Calculated properties

Formula; Space group; System; Method; Remark; Result; experiment
HfZr2Al intermetallic; I4/mmm; -; TM; -; volume 20.6 Å³/atom; -
Ge5SSe3Te; R3m; -; r²SCAN; -; energy of formation -0.13 eV/atom; -
Sc2PBi; P63/mmc; biaxially strained by +0.5% in the (11-20) plane; GGA-PBEsol; -; volume 21.7 Å³/atom; -
B2AsP; R3m; SL with (m, n) = (1, 1); r²SCAN; -; volume 12.7 Å³/atom; -
Na2Ag2Br3I; P4/mmm; -; SG4; -; energy of formation -0.87 eV/atom; -
SrLa2Cu; P4mm; -; GGA-PBEsol; without LO-TO splitting; top optical phonon 117 cm-1; -
Ca2Sc2O5; P4/mmm; -; GGA-PBEsol; -; mean electron mass 0.76 m_e; -
ordered Mo0.25W0.75; Immm; +2% biaxial strain parallel to (010), zero out-of-plane strain; HSE06; -; calculated band gap 0.00 eV; -
Fr2AsOCl5; I4mm; -; PET-MAD-S 1.6 (machine-learned potential); -; "elastic constant C44 10.11 GPa; highest zone-centre vibration of the computed cell 853.0 cm⁻¹; Poisson's ratio (Hill average) 0.316; longitudinal speed of sound in a polycrystal 2.713 km/s; transverse speed of sound in a polycrystal 1.409 km/s; elastic Debye temperature 152.7 K"; -
zirconium titanium hafnium nitride ZrTiHfN3; Imm2; -; TM; -; density of states within about 0.2 eV of the Fermi level 0.391 states/eV per atom; -
TeS; P1; -3% biaxial strain parallel to (001), zero out-of-plane strain; r²SCAN; doubtful: it relaxed to a cell whose proportions differ from the given one's by over 8%; static permittivity 14.7; -
NiPt intermetallic; R-3m; biaxially strained by +2.25% in the (10-10) plane; HSE06; -; "density of states within about 0.2 eV of the Fermi level 0.294 states/eV per atom; spin polarisation near the Fermi level 2.85 %; largest spin moment on one atom 1.197 μB; energy relative to the unstrained cell 16.46 meV/atom; mean in-plane stress, positive in tension 8.417 GPa"; unstrained Ni0.5Pt0.5 (alloy, Fm-3m): ordered moment = 0.28 μB (for Ni, magnetic diffuse neutron scattering)
Hf2Mn3Ir intermetallic; R-3m; biaxially strained by -1% in the (11-20) plane; HSE06; not the ground state; volume 16.6 Å³/atom; -
CrFe4Cu; F-43m; -; PET-OMat-S (machine-learned potential); -; "shear modulus (Hill average) 84.47 GPa; Young's modulus (Hill average) 208.6 GPa; elastic constant C11 225.5 GPa; elastic constant C12 83.58 GPa; elastic constant C44 94.92 GPa; Poisson's ratio (Hill average) 0.234"; -
calcium indium silicide CaIn2Si2; P-3m1; -; PET-OMAD-S (machine-learned potential); -; "shear modulus (Hill average) 26.96 GPa; Young's modulus (Hill average) 68.49 GPa; elastic constant C11 99.77 GPa; elastic constant C12 39.00 GPa; elastic constant C13 26.75 GPa; elastic constant C33 71.49 GPa"; -
scandium indium gallium nitride ScInGa2N4; Cm; keeping the ScInAl2N4 lattice; HSE06+BSE; -; refractive index at 589 nm with excitons 2.889; -
silver gallium selenide AgGaSe2; C2; -; r²SCAN; -; highest zone-centre vibration of the computed cell 266.4 cm⁻¹; -
Ga6PSb5; P3m1; -; PET-MAD-S 1.6 (machine-learned potential); -; "elastic constant C44 27.76 GPa; Poisson's ratio (Hill average) 0.243; Vickers hardness (empirical estimate) 4.913 GPa; longitudinal speed of sound in a polycrystal 4.237 km/s; transverse speed of sound in a polycrystal 2.470 km/s; elastic Debye temperature 270.4 K"; -
TiSnPtSe6; P3m1; +3.6% biaxial strain in the (0001) plane; HSE06+D3(BJ); -; "density of states within about 0.2 eV of the Fermi level 0.134 states/eV per atom; energy relative to the unstrained cell 26.48 meV/atom; mean in-plane stress, positive in tension 5.218 GPa"; -
monoclinic Ba2BiTaO6; -; uniaxial [001] strain of +2%; GGA-PBEsol; -; calculated band gap 2.25 eV; Ba2BiTaO6 (R-3): band gap = 3.2 eV (film, 40 nm, optical absorption)
In2AlBAs4; Amm2; +2.25% biaxial strain in the (001) plane; r2SCAN0; -; volume 23.1 Å³/atom; -
barium scandium tantalum oxide Ba2ScTaO6; I4/m; keeping the Sr2ScTaO6 lattice; GGA-PBEsol; -; static permittivity 33.7; -
InAl2P2Sb; Cm; uniaxially strained by +2.4% along [100], zero transverse strain; LAK; -; calculated smallest direct gap 1.617 eV; -
Ti2Co3NiAl6 intermetallic; I4mm; -; GGA-PBEsol; without LO-TO splitting; top optical phonon 385 cm-1; -
CsLaTe2O8; P-3m1; -; BEEF-vdW; without LO-TO splitting; top optical phonon 828 cm-1; -
potassium lithium tantalum oxide KLiTa2O6; Pmm2; -; HSE06; -; calculated smallest direct gap 3.781 eV; -
barium yttrium silver sulfide Ba2YAg5S6; C2/m; -; DD-r2SCANH; -; calculated band gap 2.38 eV; -
Zr5Zn intermetallic; P-62m; -; GGA-PBEsol; -; "elastic constant C33 171.5 GPa; elastic constant C44 38.19 GPa; Poisson's ratio (Hill average) 0.310; longitudinal speed of sound in a polycrystal 4.726 km/s; transverse speed of sound in a polycrystal 2.480 km/s; elastic Debye temperature 299.6 K"; -
CdZn3Se2Te2; Cm; biaxially strained by +1.2% in the (001) plane; GGA-PBEsol; without LO-TO splitting; top optical phonon 205 cm-1; -
ScTaO4; I-4m2; -2.25% uniaxial strain along [001]; HSE06; -; calculated band gap 3.65 eV; -
Rb2TiCl4Br2; I4/mmm; -; r²SCAN; -; lowest optical phonon at the zone centre (negative if imaginary) 23.98 cm⁻¹; -
PdNiAuIn intermetallic; Pmmm; -; rev-vdW-DF2; -; density of states within about 0.2 eV of the Fermi level 0.272 states/eV per atom; -